Computed values

compound & symmetry & case & theory & remark & atomic volume [Å3/atom] & experiment \\
\hline
Cu$_{5}$Ir & R$\bar{3}$m & - & MACE-MPA-0 (machine-learned potential) & - & 13.6 & - \\
AlCrB$_{3}$ & Cm & - & PBEsol & - & 8.9 & - \\
Cs$_{2}$Ge$_{2}$Cl$_{3}$Br$_{3}$ & Cm & +2.4% biaxial strain in the (001) plane & SevenNet-0 (machine-learned potential) & - & 38.8 & - \\
BeGeP2 & I-42d & -3% uniaxial strain along [001] & SCAN & - & 17.2 & - \\
Ni$_{3}$Sc$_{2}$C$_{6}$ & Cmmm & - & PBE & - & 8.7 & - \\
ZnPbTe$_{2}$ & R$\bar{3}$m & - & LDA & - & 27.4 & - \\
lead zirconate & P4mm & +1.2% biaxial strain in the (100) plane & rVV10 & - & 15.2 & unstrained PbZrO3 (Pbam): volume = 14.27 Å³/atom (100 K, diffraction) \\
Ni$_{5}$PdPt$_{3}$Fe$_{3}$ & Pm & +1.5% uniaxial strain along [100] & PET-OMat-S (machine-learned potential) & - & 12.9 & - \\
Zn$_{4}$S$_{3}$Se & Pm & - & Stillinger-Weber (force field) & - & 20.7 & - \\
In2Ga2SbAs3 & R3m & - & PET-OMat-S (machine-learned potential) & - & 28.3 & - \\
orthorhombic thallium iodide & - & - & rev-vdW-DF2 & - & 39.0 & volume = 38.86 Å³/atom (diffraction) \\
CaCu5-type lanthanum pentanickel & - & - & PET-OMat-S (machine-learned potential) & - & 14.2 & volume = 14.46 Å³/atom (diffraction) \\
magnetite (iron(II,III) oxide) & - & at 6 GPa & PET-OMat-S (machine-learned potential) & - & 10.9 & Fe3O4 (Fd-3m) at ambient pressure: volume = 10.57 Å³/atom (diffraction) \\
beta-Ga2O3 & C2/m & - & SevenNet-l3i5 (machine-learned potential) & - & 11.0 & volume = 10.44 Å³/atom (273 K, diffraction) \\
Cu$_{3}$Pt & Pmmm & - & WC & - & 12.5 & - \\
Ni$_{2}$CoMn & Pmmm & -2.4% biaxial strain in the (001) plane & PBE & not the ground state & 11.1 & - \\
Ba2ZrPbO6 & P4/mmm & +2% uniaxial strain along [110] & PBEsol & - & 15.3 & - \\
Ga$_{3}$P$_{2}$As & P3m1 & - & LDA & - & 20.4 & - \\
lead hafnate & Amm2 & - & WC & - & 14.1 & PbHfO3 (Pbam): volume = 14.12 Å³/atom (diffraction) \\
SnGe & I212121 & -1.6% biaxial strain in the (001) plane & PET-OMat-S (machine-learned potential) & - & 29.4 & - \\
CSiO$_{4}$ & F$\bar{4}$3m & - & PBEsol & - & 13.4 & - \\
Si$_{8}$C$_{7}$Ge & Pm & -0.5% biaxial strain in the (001) plane & PET-OMAD-S (machine-learned potential) & - & 11.3 & - \\
lithium manganese(III) oxide & P2/c & at 2 GPa & CHGNet 0.3.0 (machine-learned potential) & - & 9.4 & LiMnO2 (Pmmn) at ambient pressure: volume = 9.23 Å³/atom (diffraction) \\
ZnCoO$_{2}$ & P3m1 & - & rigid-ion Morse (force field) & - & 11.8 & - \\